Calculated properties

Crystal, Symmetry, Case, Method, Remark, Result, experimental value
rock-salt AlN, -, "Si(Al) center, 1/16 substitution", DFT (PBE), -, unit-cell edge length a 4.082 angstrom; average of the 6 shortest interatomic distances from the doping site 2.043 angstrom; volumetric strain based on volume per atom 1.140 %, -
monoclinic C₂Ge₂Si₃Ta, Pm, "B(C) center (4-fold site), 12.5% B-doped", DFT (PBE), -, unit-cell edge length a 5.427 angstrom; lattice parameter b 3.096 angstrom; c 7.158 angstrom; average of the 4 shortest interatomic distances from the doping site 1.982 angstrom; volumetric strain based on volume per atom 2.733 %, -
TiS2, -, "I substituting for S in a sheet, 1 in 24", DFT (PBE), -, unit-cell edge length a 3.435 angstrom; thickness between the outermost atoms 3.406 angstrom; average of the 3 shortest interatomic distances from the doping site 2.933 angstrom; relative variation of the area per atom 1.331 %, -
cubic CTi₂, -, -, DFT (PBE), -, unit-cell edge length a 8.634 angstrom; density ρ 4.448 g/cm³; avg. NN distance r_NN 2.106 angstrom; separation of the closest pair of atoms 2.106 angstrom, "a = 8.6 Å (ordered carbon vacancies, 33 at.% C)"
WAl4, P1, -, DFT (PBE), -, unit-cell edge length a 5.242 angstrom; lattice parameter b 5.279 angstrom; c 9.292 angstrom, -
CdZnTe2, P3m1, -, DFT (PBEsol), -, unit-cell edge length a 4.424 angstrom; c 7.329 angstrom, -
In2Ga3As3Sb2, P1, "Si substituting for Sb (next to 1 Ga and 3 In), 1 in 6", DFT (r2SCAN), -, unit-cell edge length a 4.222 angstrom; lattice parameter b 4.221 angstrom; c 17.56 angstrom; average of the 4 shortest interatomic distances from the doping site 2.498 angstrom; volumetric strain based on volume per atom -2.527 %, -
SnSi2CGe2, P3m1, under -2% of biaxial strain in the (0001) plane (on the ordered crystal's own axes), DFT (PBEsol), -, unit-cell edge length a 3.716 angstrom; c 9.405 angstrom, -
monoclinic Al₂Ga₄N₃P₃, Pm, -, DFT (PBEsol), -, unit-cell edge length a 6.071 angstrom; lattice parameter b 3.491 angstrom; c 8.604 angstrom; density ρ 4.260 g/cm³; avg. NN distance r_NN 2.050 angstrom; β (conventional cell) 90.35 degrees, -
rhombohedral Co₃PdSi₄, R3, "Ru(Co) center, 1/12 substitution", DFT (PBEsol), -, unit-cell edge length a 6.350 angstrom; c 7.904 angstrom; average of the 13 shortest interatomic distances from the doping site 2.619 angstrom; volumetric strain based on volume per atom 1.253 %, -
monoclinic ordered Si₀.₅Ge₀.₅O₂, P2₁, -, DFT (PBE), -, unit-cell edge length a 5.036 angstrom; lattice parameter b 8.559 angstrom; c 5.152 angstrom; density ρ 2.823 g/cm³; avg. NN distance r_NN 1.658 angstrom; β (conventional cell) 119.3 degrees, -
Ruddlesden–Popper O₇Sr₃Ti₂, I4/mmm, "N(O) center (site 3 of 3), 14.3% N-doped", DFT (PBE), -, unit-cell edge length a 3.946 angstrom; c 20.64 angstrom; average of the 2 shortest interatomic distances from the doping site 2.020 angstrom; volumetric strain based on volume per atom 1.403 %, -
CdB4Sn, Pmmm, "Li substituting for Cd, 1 in 4", DFT (r2SCAN), -, unit-cell edge length a 3.108 angstrom; lattice parameter b 4.166 angstrom; c 5.359 angstrom; average of the 12 shortest interatomic distances from the doping site 2.670 angstrom; volumetric strain based on volume per atom -2.723 %, -
monoclinic NiP₂Se₆Sn, C2, -, rev-vdW-DF2, -, unit-cell edge length a 6.487 angstrom; lattice parameter b 11.25 angstrom; c 6.931 angstrom; density ρ 4.904 g/cm³; avg. NN distance r_NN 2.350 angstrom; β (conventional cell) 107.4 degrees, -
Sn4S7Se, P1, "Br substituting for S (site 4 of 7), 1 in 14", PBE+D3(BJ), -, unit-cell edge length a 3.721 angstrom; lattice parameter b 6.411 angstrom; c 12.39 angstrom; average of the 3 shortest interatomic distances from the doping site 2.866 angstrom; volumetric strain based on volume per atom 2.688 %, -
RuNiAl2, P4/mmm, "Ag substituting for Ru, 1 in 8", DFT (PBE), -, unit-cell edge length a 3.005 angstrom; c 5.761 angstrom; average of the 14 shortest interatomic distances from the doping site 2.784 angstrom; volumetric strain based on volume per atom 0.809 %, -
pyrite-type PdSe₂, -, "Cu(Pd) center, 1/8 substitution", DFT (PBE), -, unit-cell edge length a 6.258 angstrom; average of the 6 shortest interatomic distances from the doping site 2.618 angstrom; volumetric strain based on volume per atom -0.501 %, -
HfS₄V, -, 2D form, DFT (PBE), -, unit-cell edge length a 5.992 angstrom; lattice parameter b 6.953 angstrom; avg. NN distance r_NN 2.416 angstrom; thickness between the outermost atoms 2.936 angstrom; average distance d_avg from Hf to the 6 nearest atoms 2.532 angstrom, -
orthorhombic ordered Cd₀.₂Zn₀.₈S₀.₈Se₀.₂, Imm2, -, DFT (PBE), -, unit-cell edge length a 3.935 angstrom; lattice parameter b 3.952 angstrom; c 28.18 angstrom, -
hexagonal ordered AlSe₀.₅S₀.₅, P-6m2, "Sn(Al) center (next to 1 Al and 3 S), 1/16 substitution", PBE+D3(BJ), -, unit-cell edge length a 3.648 angstrom; c 15.97 angstrom; average of the 4 shortest interatomic distances from the doping site 2.582 angstrom; volumetric strain based on volume per atom 0.511 %, -
Li5AgCl6, P-3m1, -, DFT (PBEsol), -, unit-cell edge length a 3.614 angstrom; c 17.98 angstrom, -
Fe, Cmcm, under +1.5% of biaxial strain in the (10-10) plane, DFT (PBE), doubtful, unit-cell edge length a 2.495 angstrom; lattice parameter b 4.221 angstrom; c 3.943 angstrom, -
orthorhombic ordered Zn₀.₅Hg₀.₅S₀.₅Se₀.₅, Pmm2, "Cu(Hg) center, 1/8 substitution", DFT (r2SCAN), -, unit-cell edge length a 3.993 angstrom; lattice parameter b 4.059 angstrom; c 5.831 angstrom; average of the 4 shortest interatomic distances from the doping site 2.365 angstrom; volumetric strain based on volume per atom -2.647 %, -
GaAl3, -, "(100) film, about 13 Å thick ({211} on the underlying cubic axes)", DFT (PBE), -, unit-cell edge length a 2.909 angstrom; lattice parameter b 7.050 angstrom; avg. NN distance r_NN 2.824 angstrom; thickness between the outermost atoms 12.37 angstrom, -
Zn2HfSnO6, R3, "Ga substituting for Zn (site 1 of 2), 1 in 8", DFT (PBEsol), -, unit-cell edge length a 5.284 angstrom; c 14.21 angstrom; average of the 3 shortest interatomic distances from the doping site 1.938 angstrom; volumetric strain based on volume per atom 0.653 %, -
rhombohedral Ag, R-3m, "Au(Ag) center (site 1 of 2), 16.7% Au-doped", DFT (r2SCAN), -, unit-cell edge length a 2.887 angstrom; c 21.63 angstrom; average of the 12 shortest interatomic distances from the doping site 2.914 angstrom; volumetric strain based on volume per atom 0.038 %, -
hexagonal ordered In₀.₅Ga₀.₅S₀.₅Se₀.₅, P-6m2, "Hg(In) center, 1/8 substitution", PBE+D3(BJ), -, unit-cell edge length a 3.802 angstrom; c 15.99 angstrom; average of the 4 shortest interatomic distances from the doping site 2.706 angstrom; volumetric strain based on volume per atom -1.134 %, -
rhombohedral C₂SbV, R3m, -, DFT (PBE), -, unit-cell edge length a 3.299 angstrom; c 23.76 angstrom, -
WSeTe, P3m1, "V substituting for W (site 1 of 4), 1 in 12", PBE+D3(BJ), -, unit-cell edge length a 3.386 angstrom; c 26.29 angstrom; average of the 6 shortest interatomic distances from the doping site 2.507 angstrom; volumetric strain based on volume per atom -0.466 %, -
β-AuSe, C2/m, -, PBE+D3(BJ), -, unit-cell edge length a 7.779 angstrom; lattice parameter b 3.745 angstrom; c 6.488 angstrom, "a = 8.363 Å (powder X-ray diffraction, on the paper's own axes)"
orthorhombic BaBrSb, Fdd2, -, DFT (PBEsol), -, unit-cell edge length a 5.150 angstrom; lattice parameter b 10.25 angstrom; c 17.15 angstrom; density ρ 4.976 g/cm³; avg. NN distance r_NN 3.079 angstrom; separation of the closest pair of atoms 2.910 angstrom, -
ordered W₀.₅Mo₀.₅O₃, -, "Nb(W) center in a sheet, 1/4 substitution", DFT (PBEsol), -, unit-cell edge length a 3.739 angstrom; lattice parameter b 3.759 angstrom; thickness between the outermost atoms 6.412 angstrom; average of the 5 shortest interatomic distances from the doping site 1.931 angstrom; relative variation of the area per atom 0.565 %, -